crystal; space group; system; functional; remark; result; observed
Na₂H₂SSe; Pm, no. 6; -; rSCAN; doubtful: it includes the strain energy of another functional's geometry; ΔH_f -0.76 eV atom⁻¹; -
rocksalt InN; -; uniaxial strain ε = -3% along [110]; DFT (PBEsol); -; "electronic density of states near the Fermi level (within about 0.2 eV) 0.010 states/eV per atom; strain energy 10.31 meV/atom; uniaxial stress (tension positive) -8.984 GPa"; -
Ta₄VC₂N₃; P3m1, no. 156; -; DFT (PBEsol); -; intrinsic resistivity at 300 K 22.1 μΩ-cm; -
Mn₂FeGe (manganese iron germanide); F-43m, no. 216; -; DFT (PBEsol); doubtful; ΔH_f -0.19 eV atom⁻¹; -
Mg₂PbS₃ (magnesium lead sulfide); P-3m1, no. 164; -; DFT (PBEsol); -; calculated E_g 1.18 eV; -
intermetallic Nb₂MoZn; P4/mmm, no. 123; -; PET-OMat-S (machine-learned potential); -; "C44 50.60 GPa; VRH Poisson's ratio 0.339; aggregate compressional wave velocity V_P 5.300 km/s; transverse elastic wave velocity in the polycrystal 2.618 km/s; θ_D from elastic constants 342.2 K"; -
ordered Hg₀.₇₅Zn₀.₂₅S; R3m, no. 160; -; HISS; -; mean atomic volume 23.9 Å³/atom; -
intermetallic ZrCoNi₄; F-43m, no. 216; 2.5 GPa; PET-OMat-S (machine-learned potential); -; mean atomic volume 12.4 Å³/atom; -
intermetallic CaLaPd; I4mm, no. 107; -; DFT (PBEsol); -; "electronic density of states near the Fermi level (within about 0.2 eV) 1.193 states/eV per atom; avg. Fermi velocity v_F 2.754 10⁵ m/s; shear modulus (VRH average) 16.11 GPa; E_Hill 41.86 GPa; C11 70.84 GPa; C12 24.02 GPa"; -
ordered Ba₀.₂₅Sr₀.₇₅O; Pm-3m, no. 221; -1% (001) biaxial strain; HSE06 hybrid DFT; -; mean atomic volume 18.0 Å³/atom; -
HfZr₂S₃Se₃; P3m1, no. 156; -; GLLB-SC; -; hole eff. mass (directional harmonic avg.) 0.370 m0; -
intermetallic TaMnRh₂; P4/mmm, no. 123; -; r2SCAN meta-GGA; doubtful: it relaxed to a cell whose proportions differ from the given one's by over 8%; lowest optical-branch frequency at the BZ center (negative for an imaginary mode) 103.7 1/cm; -
SiO₂; C222₁, no. 20; 2 GPa; r2SCAN meta-GGA; -; mean atomic volume 13.7 Å³/atom; SiO2 (C2221) at ambient pressure: volume 15.08 Å³/atom (diffraction)
In2B5N4As3; Cm; -; MACE-MPA-0 (machine-learned potential); -; ΔH_f -0.07 eV atom⁻¹; -
K₂Li₂SeTe; P4mm, no. 99; -; HSE06 hybrid DFT; -; lowest optical-branch frequency at the BZ center (negative for an imaginary mode) 79.91 1/cm; -
VNiC (vanadium nickel carbide); P-62m, no. 189; -; LDA (VWN); -; total magnetic moment per atom 0.00 μ_B/atom; -
SnSi3CGe3; P3m1; -; SevenNet-0 (machine-learned potential); -; mean atomic volume 20.4 Å³/atom; -
intermetallic Ti₄AuAg; P4/mmm, no. 123; -; MACE-MPA-0 (machine-learned potential); without LO-TO splitting; highest Γ-point phonon frequency 285 1/cm; -
omega-Fe; -; -; r²SCAN+SOC; -; total magnetic moment per atom 2.82 μ_B/atom; Fe (α, bcc, Im-3m): saturation moment per atom 2.216 μB
SrMgSeTe; R3m, no. 160; -; DFT (PBEsol); -; θ_D from elastic constants 248.4 K; -
Sc₂O₂S; P-3m1, no. 164; uniaxial strain ε = -3% along [0001]; N12; -; "strain energy 7.642 meV/atom; uniaxial stress (tension positive) -5.947 GPa"; -
ZnAu₂SiS₄; Pmn2₁, no. 31; -; DFT (PBEsol); -; ΔH_f -0.37 eV atom⁻¹; -
intermetallic Al₃SnCu₂; Fmm2, no. 42; -; PET-OMat-S (machine-learned potential); -; bulk modulus B 77 GPa; -
intermetallic MnNbAl; P6₃/mmc, no. 194; -; HSE06 hybrid DFT; -; "spin polarisation near the Fermi level 16.68 %; shear modulus (VRH average) 72.05 GPa; E_Hill 178.4 GPa; C11 244.5 GPa; C12 68.90 GPa; C13 47.73 GPa"; -
ScAuO₂ (scandium gold oxide); R-3m, no. 166; -; DFT (PBEsol); without LO-TO splitting; highest Γ-point phonon frequency 663 1/cm; -
intermetallic HfCu₃; Pm-3m, no. 221; -; optB88-vdW; -; "electronic density of states near the Fermi level (within about 0.2 eV) 1.071 states/eV per atom; avg. Fermi velocity v_F 3.253 10⁵ m/s"; -
ordered Sn₀.₂₅Si₀.₇₅; Pmma, no. 51; -3% axial strain along [001] at fixed cross-section; r2SCAN meta-GGA; -; "mean NN distance 2.406 Å; d_min(Si–first shell) 2.365 Å; maximum first-shell Si–neighbour separation r_max 2.526 Å"; -
Na₂HgBr₃Cl; Cm, no. 8; -; r²SCAN+SOC; -; mean atomic volume 29.9 Å³/atom; -
intermetallic Y₂ScZn; P4mm, no. 99; -; HSE06 hybrid DFT; -; ΔH_f -0.17 eV atom⁻¹; -
KTlInTaSe₄; I222, no. 23; -; r2SCAN meta-GGA; -; "maximum phonon frequency at Γ (simulation cell) 275.2 1/cm; mixing energy relative to KTl₂TaSe₄ and KIn₂TaSe₄ in the I-42m structure -1.727 meV/atom"; -
ZnSnO₃ (zinc tin oxide); Amm2, no. 38; -; rigid-ion Morse (force field); -; mean atomic volume 16.6 Å³/atom; -
Ti6PtSn; Pm-3; -; r2SCAN meta-GGA; -; mean atomic volume 16.8 Å³/atom; -